## strontium gadolinium copper oxide SrGdCuO4 in I4mm, no. 107
LDA results
a: 3.719 angstrom
lattice constant c: 11.98 angstrom
crystallographic density Dx: 7.466 g/cm³
⟨dNN⟩: 2.032 angstrom

## daubréelite (FeCr2S4), P = 10 GPa
PBE results
a: 9.571 angstrom
crystallographic density Dx: 4.365 g/cm³
⟨dNN⟩: 2.222 angstrom
distance from sulfur to the closest atom in its first coordination shell: 2.177 angstrom
longest S–X distance (X = first-shell neighbor): 2.334 angstrom
ΔV/V0: -9.711 %
observed: FeCr2S4 (daubreeite, spinel type, Fd-3m) at ambient pressure: a = 9.966 Å (298 K, X-ray diffraction), density = 3.866 g/cm³ (298 K, X-ray diffraction)

## geikielite (MgTiO3) in R-3
PBE results
a: 5.096 angstrom
lattice constant c: 14.03 angstrom
crystallographic density Dx: 3.793 g/cm³
⟨dNN⟩: 1.911 angstrom
observed: a = 5.055, c = 13.899 Å (ilmenite), density = 3.91 g/cm³ (298 K)

## intermetallic Ta7Nb in Im-3m, no. 229
PBE results
a: 6.638 angstrom
crystallographic density Dx: 15.44 g/cm³
⟨dNN⟩: 2.874 angstrom

## intermetallic Co3Al in P-3m1, no. 164, -2% uniaxial deformation along [11-20]
PBE results
a: 2.595 angstrom
lattice constant c: 7.962 angstrom
crystallographic density Dx: 7.393 g/cm³
⟨dNN⟩: 2.469 angstrom
distance from aluminum to the closest atom in its first coordination shell: 2.507 angstrom
longest Al–X distance (X = first-shell neighbor): 2.595 angstrom

## barium tin niobium oxide BaSnNb2O6 in P4/mmm, no. 123
PBEsol results
a: 4.054 angstrom
lattice constant c: 8.092 angstrom
crystallographic density Dx: 6.714 g/cm³
⟨dNN⟩: 2.187 angstrom
distance from tin to the closest atom in its first coordination shell: 2.844 angstrom
longest Sn–X distance (X = first-shell neighbor): 2.867 angstrom

## Tl6AsSbO6 in Cm, no. 8
PBE results
a: 7.015 angstrom
b-axis lattice constant: 9.050 angstrom
lattice constant c: 10.45 angstrom
crystallographic density Dx: 7.748 g/cm³
⟨dNN⟩: 2.188 angstrom
∠(a, c) of the conventional cell: 101.2 °

## GeSiO4 in Cmmm, no. 65, -1.5% uniaxial deformation along [100]
PBEsol results
a: 5.971 angstrom
b-axis lattice constant: 6.121 angstrom
lattice constant c: 2.800 angstrom
crystallographic density Dx: 5.345 g/cm³
⟨dNN⟩: 1.796 angstrom
distance from silicon to the closest atom in its first coordination shell: 1.770 angstrom

## intermetallic Co2Ir in I4/mmm, no. 139
PBEsol results
a: 2.603 angstrom
lattice constant c: 10.41 angstrom
crystallographic density Dx: 14.60 g/cm³
⟨dNN⟩: 2.493 angstrom
distance from iridium to the closest atom in its first coordination shell: 2.566 angstrom
longest Ir–X distance (X = first-shell neighbor): 2.603 angstrom

## WMoN in I41md, -1% uniaxial strain along [110]
PBEsol results
a: 4.222 angstrom
lattice constant c: 7.955 angstrom
crystallographic density Dx: 13.77 g/cm³
⟨dNN⟩: 2.092 angstrom
distance from nitrogen to the closest atom in its first coordination shell: 2.091 angstrom
longest N–X distance (X = first-shell neighbor): 2.113 angstrom

## GeSn3Si2N8 in C2, no. 5, -1.5% biaxial strain parallel to (001)
PBEsol results
a: 9.614 angstrom
b-axis lattice constant: 7.032 angstrom
lattice constant c: 6.769 angstrom
crystallographic density Dx: 5.892 g/cm³
⟨dNN⟩: 1.810 angstrom
distance from tin to the closest atom in its first coordination shell: 2.009 angstrom

## CsCl-type TiCo, -0.75% uniaxial deformation along [111]
PBE results
remark: doubtful
a: 2.968 angstrom
crystallographic density Dx: 6.782 g/cm³
⟨dNN⟩: 2.553 angstrom
distance from titanium to the closest atom in its first coordination shell: 2.553 angstrom
longest Ti–X distance (X = first-shell neighbor): 2.576 angstrom
average transverse strain: 0.249 %
observed: unstrained TiCo (cubic, Pm-3m): a = 2.988 Å

## manganese bismuth telluride MnBi2Te4, atomically thin sheet
PBEsol results
a: 4.250 angstrom
⟨dNN⟩: 2.952 angstrom
geometric thickness (center to center of the outermost atoms): 10.77 angstrom

## SnGeSi4O12 in C2, -1.6% biaxial strain in the (001) plane
PBEsol results
a: 8.738 angstrom
b-axis lattice constant: 4.825 angstrom
lattice constant c: 11.30 angstrom
crystallographic density Dx: 3.456 g/cm³
⟨dNN⟩: 1.651 angstrom
distance from germanium to the closest atom in its first coordination shell: 1.741 angstrom

## NaIF2 in R-3m, no. 166
PBEsol results
a: 6.063 angstrom
lattice constant c: 8.505 angstrom
crystallographic density Dx: 3.457 g/cm³
⟨dNN⟩: 2.109 angstrom

## lead hafnium oxide PbHfO3 in Imma, no. 74
r2SCAN results
a: 5.806 angstrom
b-axis lattice constant: 8.147 angstrom
lattice constant c: 5.834 angstrom
crystallographic density Dx: 10.44 g/cm³
⟨dNN⟩: 2.184 angstrom
min. NN distance for Pb: 2.609 angstrom

## hexagonal La2O3, -2% biaxial strain parallel to (0001)
PBEsol results
a: 3.827 angstrom
lattice constant c: 6.191 angstrom
crystallographic density Dx: 6.892 g/cm³
⟨dNN⟩: 2.388 angstrom
distance from oxygen to the closest atom in its first coordination shell: 2.315 angstrom
longest O–X distance (X = first-shell neighbor): 2.683 angstrom
observed: unstrained La2O3 (D5_2 type, P-3m1): a = 3.94, c = 6.14 Å; unstrained La2O3 (P-3m1): density = 6.51 g/cm³ (theoretical full density)

## CuBr, sheet
PBEsol results
a: 3.862 angstrom
⟨dNN⟩: 2.453 angstrom
geometric thickness (center to center of the outermost atoms): 3.588 angstrom

## intermetallic PtNi4CuAl6 in Pm, no. 6
PBEsol results
a: 6.518 angstrom
b-axis lattice constant: 2.921 angstrom
lattice constant c: 8.230 angstrom
crystallographic density Dx: 7.337 g/cm³
⟨dNN⟩: 2.488 angstrom
∠(a, c) of the conventional cell: 108.8 °

## cobalt nickel silicide CoNi3Si8 in C2/m, no. 12, +0.5% uniaxial deformation along [010]
PBEsol results
a: 12.55 angstrom
b-axis lattice constant: 3.811 angstrom
lattice constant c: 6.530 angstrom
crystallographic density Dx: 4.969 g/cm³
⟨dNN⟩: 2.301 angstrom
distance from silicon to the closest atom in its first coordination shell: 2.287 angstrom

## vanadium tungsten carbide VWC in Pmn2_1, no. 31, -0.8% uniaxial deformation along [100]
PBE results
a: 2.935 angstrom
b-axis lattice constant: 5.176 angstrom
lattice constant c: 4.631 angstrom
crystallographic density Dx: 11.65 g/cm³
⟨dNN⟩: 2.042 angstrom
distance from vanadium to the closest atom in its first coordination shell: 2.009 angstrom

## WMoO6 in Imma
LDA results
a: 7.456 angstrom
b-axis lattice constant: 7.457 angstrom
lattice constant c: 7.818 angstrom
crystallographic density Dx: 5.742 g/cm³
⟨dNN⟩: 1.811 angstrom
distance from tungsten to the closest atom in its first coordination shell: 1.750 angstrom

## titanium hafnium oxide TiHfO4 in Cmmm, no. 65
PBEsol results
a: 6.622 angstrom
b-axis lattice constant: 6.676 angstrom
lattice constant c: 3.093 angstrom
crystallographic density Dx: 7.054 g/cm³
⟨dNN⟩: 1.982 angstrom
distance from oxygen to the closest atom in its first coordination shell: 1.954 angstrom
observed: TiHfO4 (Pbcn): density = 7.21 g/cm³

## TiAl2 in Cmmm, -1.2% biaxial strain in the (001) plane
PBE results
a: 3.887 angstrom
b-axis lattice constant: 12.01 angstrom
lattice constant c: 4.041 angstrom
crystallographic density Dx: 3.586 g/cm³
⟨dNN⟩: 2.710 angstrom
distance from titanium to the closest atom in its first coordination shell: 2.705 angstrom
observed: TiAl2 (Cmmm): a = 3.959, b = 12.094, c = 4.032 Å (diffraction, on the paper's own axes); unstrained TiAl2 (I41/amd): density = 3.512 g/cm³ (X-ray density)

## rhenium niobium telluride ReNbTe4 in P3m1, no. 156
rev-vdW-DF2 results
a: 3.655 angstrom
lattice constant c: 13.46 angstrom
crystallographic density Dx: 8.420 g/cm³
⟨dNN⟩: 2.759 angstrom
distance from niobium to the closest atom in its first coordination shell: 2.804 angstrom
longest Nb–X distance (X = first-shell neighbor): 2.804 angstrom

## Y2Ru2GeSi in Pmn2_1, no. 31
PBE results
a: 4.365 angstrom
b-axis lattice constant: 7.032 angstrom
lattice constant c: 7.210 angstrom
crystallographic density Dx: 7.213 g/cm³
⟨dNN⟩: 2.642 angstrom

## ruthenium nickel silicide RuNiSi2 in P2_1, no. 4, -1% biaxial strain parallel to (001)
PBEsol results
a: 4.513 angstrom
b-axis lattice constant: 4.556 angstrom
lattice constant c: 4.604 angstrom
crystallographic density Dx: 7.575 g/cm³
⟨dNN⟩: 2.364 angstrom
distance from nickel to the closest atom in its first coordination shell: 2.366 angstrom

## cadmium tin sulfide CdSnS3 in R32, no. 155
PBEsol results
a: 6.598 angstrom
lattice constant c: 17.50 angstrom
crystallographic density Dx: 4.943 g/cm³
⟨dNN⟩: 2.557 angstrom
distance from cadmium to the closest atom in its first coordination shell: 2.554 angstrom
longest Cd–X distance (X = first-shell neighbor): 2.799 angstrom

## Nb4AsP3 in C2, no. 5, -2% uniaxial deformation along [010]
PBE results
a: 4.801 angstrom
b-axis lattice constant: 11.27 angstrom
lattice constant c: 4.801 angstrom
crystallographic density Dx: 6.899 g/cm³
⟨dNN⟩: 2.539 angstrom
distance from niobium to the closest atom in its first coordination shell: 2.518 angstrom

## HfTaSe4 in P-3m1
rev-vdW-DF2 results
a: 3.606 angstrom
lattice constant c: 12.37 angstrom
crystallographic density Dx: 8.051 g/cm³
⟨dNN⟩: 2.639 angstrom
distance from tantalum to the closest atom in its first coordination shell: 2.628 angstrom
longest Ta–X distance (X = first-shell neighbor): 2.628 angstrom

## manganese oxide MnO2 in P4_2nm, no. 102
r2SCAN results
a: 4.389 angstrom
lattice constant c: 2.858 angstrom
crystallographic density Dx: 5.245 g/cm³
⟨dNN⟩: 1.861 angstrom
distance from manganese to the closest atom in its first coordination shell: 1.861 angstrom
longest Mn–X distance (X = first-shell neighbor): 1.895 angstrom
observed: MnO2 (pyrolusite (beta, rutile type), P42/mnm): density = 5 g/cm³ (approximate value)

## Y3Si6N11 in P4bm, no. 100, P = 6 GPa
r2SCAN results
a: 9.779 angstrom
lattice constant c: 4.784 angstrom
crystallographic density Dx: 4.279 g/cm³
⟨dNN⟩: 1.800 angstrom
distance from yttrium to the closest atom in its first coordination shell: 2.334 angstrom
longest Y–X distance (X = first-shell neighbor): 2.494 angstrom